Calculated properties

Q: What does GGA-PBEsol give for Pd₃AgCu₂ (space group No. 123) (remark: doubtful)?
A: The Drude plasma frequency for light polarized along c is 4.643 eV.

Q: What does r²SCAN give for SrSi₂ (strontium disilicide) (space group No. 186) (cell parameters taken from BaSi₂) (remark: doubtful)?
A: The Drude plasma frequency for light polarized along c is 1.889 eV and the ρλ along the c-axis is 99.67 10⁻¹⁶ Ω m².

Q: What does GGA-PBEsol give for SrAl₂ (space group No. 129) (remark: doubtful: two programs disagree under PBEsol)?
A: The Drude plasma frequency for light polarized along c is 1.318 eV and the ρλ along the c-axis is 76.23 10⁻¹⁶ Ω m².

Task: estimate the r²SCAN result for TaTiW₃ (space group No. 107) (remark: doubtful).
Answer: Drude plasma frequency for light polarized along c 5.220 eV

Q: What does r²SCAN give for La2AgCuSi2 (space group P-6m2) (remark: doubtful: two programs disagree under PBEsol)?
A: The Drude plasma frequency for light polarized along c is 0.837 eV and the ρλ along the c-axis is 177.5 10⁻¹⁶ Ω m².

Task: estimate the GGA-PBEsol result for Ti₄RhCu (space group No. 123) (remark: doubtful).
Answer: Drude plasma frequency for light polarized along c 2.511 eV

Q: What does GGA-PBEsol give for Mg3Zr (space group P4/mmm) (remark: doubtful)?
A: The Drude plasma frequency for light polarized along c is 2.868 eV.

Task: estimate the r²SCAN result for LuAgSn (space group No. 186) (remark: doubtful).
Answer: Drude plasma frequency for light polarized along c 1.503 eV

As measured, CoPdO2 (R-3m) has a plasma energy of 0.285 eV (along c, at room temperature, from a fit to reflectance spectra, on a single crystal).
Task: estimate the GGA-PBEsol result for delafossite CoPdO2 (space group R-3m) (remark: doubtful: two programs disagree under PBEsol).
Answer: Drude plasma frequency for light polarized along c 0.332 eV and ρλ along the c-axis 2034 10⁻¹⁶ Ω m²

Task: estimate the GGA-PBEsol result for Al₂Co (space group No. 123).
Answer: Drude plasma frequency for light polarized along c 4.589 eV, directionally averaged resistivity–mean free path product 9.901 10⁻¹⁶ Ω m², ρ0λ within the basal plane 8.169 10⁻¹⁶ Ω m², ρλ along the c-axis 17.19 10⁻¹⁶ Ω m², isotropic Poisson ratio (VRH) 0.250 and speed of sound (longitudinal, polycrystalline) 7.439 km/s

Q: What does r²SCAN give for ZnTi₂Mo (space group No. 123) (remark: doubtful)?
A: The Drude plasma frequency for light polarized along c is 3.973 eV.

Task: estimate the r²SCAN result for Hf2NbGe (space group P4/mmm) (remark: doubtful).
Answer: Drude plasma frequency for light polarized along c 3.707 eV and ρλ along the c-axis 17.02 10⁻¹⁶ Ω m²

Task: estimate the GGA-PBEsol result for SrAu₂Sn (space group No. 166) (remark: doubtful).
Answer: Drude plasma frequency for light polarized along c 2.793 eV and ρλ along the c-axis 42.43 10⁻¹⁶ Ω m²

Experiment gives NbN (Fm-3m) a plasma energy of 10.6 eV (film, ellipsometry).
Q: What does AM05 give for WC-type niobium(III) nitride (space group No. 187) (remark: doubtful)?
A: The Drude plasma frequency for light polarized along c is 1.491 eV.

Task: estimate the r²SCAN result for HfTiZrPd (space group No. 99) (remark: doubtful).
Answer: Drude plasma frequency for light polarized along c 3.363 eV and ρλ along the c-axis 14.82 10⁻¹⁶ Ω m²

Q: What does r²SCAN give for HfTiCu (space group No. 129) (remark: doubtful)?
A: The Drude plasma frequency for light polarized along c is 2.364 eV.

Task: estimate the r²SCAN result for LaPt₂Sn₂ (space group No. 139) (remark: doubtful).
Answer: Drude plasma frequency for light polarized along c 3.595 eV

Q: What does r²SCAN give for NbMoN (space group No. 129) (remark: doubtful)?
A: The Drude plasma frequency for light polarized along c is 2.343 eV.

Q: What does GGA-PBEsol give for Ta₂CoAl₃ (space group No. 166) (at 7.5 GPa) (remark: doubtful)?
A: The Drude plasma frequency for light polarized along c is 3.846 eV.

Q: What does GGA-PBEsol give for Ti₃In₂Al (space group No. 123) (remark: doubtful)?
A: The Drude plasma frequency for light polarized along c is 2.453 eV.

Q: What does GGA-PBEsol give for La₂InCuSi₂ (space group No. 187) (cell parameters taken from La₂AgCuSi₂) (remark: doubtful)?
A: The Drude plasma frequency for light polarized along c is 2.517 eV and the ρλ along the c-axis is 17.22 10⁻¹⁶ Ω m².

Q: What does r²SCAN give for Si₂CGe (space group No. 156) (ε_biax = +0.8% in the (0001) plane) (remark: doubtful)?
A: The Drude plasma frequency for light polarized along c is 1.771 eV.

Task: estimate the r²SCAN result for Ag₂AuZn₃ (space group No. 166) (remark: doubtful).
Answer: Drude plasma frequency for light polarized along c 7.368 eV

Task: estimate the r²SCAN result for La₂Zn₃ (space group No. 164) (remark: doubtful).
Answer: Drude plasma frequency for light polarized along c 4.019 eV